Calculated properties

DFT-PBEsol gives Cu2AgSbTe4 (C2/m) a formation energy of 0.02 eV per atom.
OFR2 gives the Ta-Nb-Ir compound Ta3Nb3Ir2 (Pmm2) (remark: doubtful: it includes the strain energy of another functional's geometry) a formation energy of -0.47 eV per atom.
vdW-DF2 predicts that cadmium metatantalate (CdTa2O6) (C2/m) has a formation energy of -2.83 eV per atom.
PBEsol+D3(BJ) predicts that In5AsSb4 (Cm) (remark: doubtful: it includes the strain energy of another functional's geometry) has a formation energy of 0.00 eV per atom.
DFT-r2SCAN predicts that the Sr-Cd-Ga compound SrCd2Ga2 (I4/mmm) has a formation energy of -0.41 eV per atom.
optB88-vdW predicts that chalcostibite copper antimony disulfide (Pnma) has a formation energy of -0.43 eV per atom. When it is measured, the formation enthalpy is -126.9 kJ/mol (powder, 298 K, EMF with a Cu+ solid electrolyte).
DFT-HSE06 gives Al5N2PAs2 (R3m) a formation energy of -0.57 eV per atom.
rVV10 predicts that the cadmium tin telluride Cd3SnTe4 (I-42m) (remark: doubtful: it includes the strain energy of another functional's geometry) has a formation energy of -0.26 eV per atom.
DFT-r2SCAN predicts that Ga3AlAs3P (R3m) has a formation energy of -0.51 eV per atom.
DFT-r2SCAN gives ZrTe3 (P21/m) (remark: doubtful: it includes the strain energy of another functional's geometry) a formation energy of -0.82 eV per atom.
BLYP gives Sr4SbCl5 (Immm) a formation energy of -2.35 eV per atom.
PET-OMAD-S (machine-learned potential) predicts that the V-Mo-W compound V6Mo3W (Amm2) has a formation energy of -0.10 eV per atom.
SOGGA gives the lithium tantalum niobium oxide Li2TaNbO6 (Imm2) (remark: doubtful: it includes the strain energy of another functional's geometry) a formation energy of -2.56 eV per atom.
r2SCAN+SOC gives the lithium ruthenium boride LiRu2B2 (P4/mbm) a formation energy of -0.36 eV per atom.
DFT-HSE06 gives the K-Sr-Mg compound KSrMg4 (F-43m) (remark: doubtful: it includes the strain energy of another functional's geometry) a formation energy of 0.05 eV per atom.
rev-vdW-DF2 gives the Cr-Rh-Sn compound CrRh2Sn (I4/mmm) a formation energy of -0.29 eV per atom.
DFT-r2SCAN gives chalcopyrite GaAlAs2 a formation energy of -0.54 eV per atom.
DFT (LDA) predicts that Ga4PN2Sb (P-4m2) has a formation energy of -0.18 eV per atom.
SevenNet-0 (machine-learned potential) gives RbYSeTe (R3m) a formation energy of -1.59 eV per atom.
DFT-PBEsol gives InBPAs (Pmm2) a formation energy of 0.03 eV per atom.
SOGGA predicts that the Au-Ag compound Au3Ag4 (Immm) has a formation energy of -0.06 eV per atom.
DFT-HSE06 predicts that Ag6TeS6 (R-3m) has a formation energy of -0.01 eV per atom.
DFT-HSE06 gives Nb4InGeN2 (P-6m2) (remark: doubtful: it includes the strain energy of another functional's geometry) a formation energy of -0.71 eV per atom.
r2SCAN+SOC gives MgTi2Ir (Fm-3m) a formation energy of -0.41 eV per atom.
MACE-MPA-0+D3(BJ) (machine-learned potential) gives the scandium lithium selenide ScLiSe2 (P-3m1) a formation energy of -1.67 eV per atom.
PBEsol+D3(BJ) gives CdGa2O4 (Imma) (remark: doubtful: it includes the strain energy of another functional's geometry) a formation energy of -1.78 eV per atom. When CdGa2O4 (cubic) is measured, the formation enthalpy is -1355.6 kJ/mol (298 K).
DFT (LDA) predicts that the Mo-Bi compound Mo3Bi (Pm-3n) has a formation energy of 0.47 eV per atom.
r2SCAN+SOC predicts that the Ti-Nb-Rh compound Ti5NbRh2 (P-4m2) has a formation energy of -0.43 eV per atom.
r2SCAN+rVV10 predicts that the Ba-Sr-Zn compound BaSrZn4 (Immm) has a formation energy of -0.20 eV per atom.
DFT-PBEsol predicts that Hf2SnGeO8 (C222) has a formation energy of -2.55 eV per atom.
DFT (LDA) gives the Ti-Co-Al compound TiCo4Al3 (I4/mmm) (remark: doubtful: it includes the strain energy of another functional's geometry) a formation energy of -0.63 eV per atom.
DFT-HSE06 predicts that the Mo-Ru-Ag compound Mo6RuAg (Pm-3) has a formation energy of 0.32 eV per atom.